Li₃VH₆ in R3̄ was studied in DFT (r2SCAN), where its volume per atom equals 9.1 A^3/atom.

Li2MnF5 in P-1 was studied in r2SCAN+rVV10, where its volume per atom equals 10.3 A^3/atom. As measured, Li2MnF5 (C2/c) has a volume of 10.62 Å³/atom (diffraction).

NiZr₄S₈ in C2/m was studied in DFT (r2SCAN), where its volume per atom equals 21.4 A^3/atom.

Within r2SCAN+U, Mn₃TaO₆ in P1 is found to have a volume per atom of 11.4 A^3/atom.

Ca₃Zn₅Ge in Imm2 was studied in DFT (r2SCAN), where its volume per atom equals 20.6 A^3/atom.

Within DFT (r2SCAN), VSeS in P3m1 is found to have a volume per atom of 20.0 A^3/atom.

Mn₂TiRuO₆ in P1̄ was studied in r2SCAN+U, where its volume per atom equals 10.9 A^3/atom.

o-lithium manganese(III) oxide was studied in DFT-PBE, where its volume per atom equals 9.4 A^3/atom. When it is measured, the volume is 9.26 Å³/atom (diffraction).

RbTiH₄ in P4̄m2 was studied in DFT (r2SCAN), where its volume per atom equals 14.2 A^3/atom.

Rh₂In₁₁ in Pm was studied in DFT (r2SCAN), where its volume per atom equals 25.7 A^3/atom.

RaSrMo₂O₈ in P3̄m1 was studied in hybrid DFT (HSE06), where its volume per atom equals 20.8 A^3/atom.

EuCu₂Ge₂ in I4/mmm was studied in DFT (r2SCAN), where its volume per atom equals 17.7 A^3/atom.

NaCo₄S₄ in I4/m was studied in DFT (r2SCAN), where its volume per atom equals 17.8 A^3/atom.

Within DFT (r2SCAN), Nb3C in R-3c (no spin) is found to have a volume per atom of 15.4 A^3/atom.

Hf₆Zr₂C in Fm3̄m was studied in DFT (r2SCAN), where its volume per atom equals 20.6 A^3/atom.

Within DFT (r2SCAN), Al₂AsTe in R3̄m is found to have a volume per atom of 27.9 A^3/atom.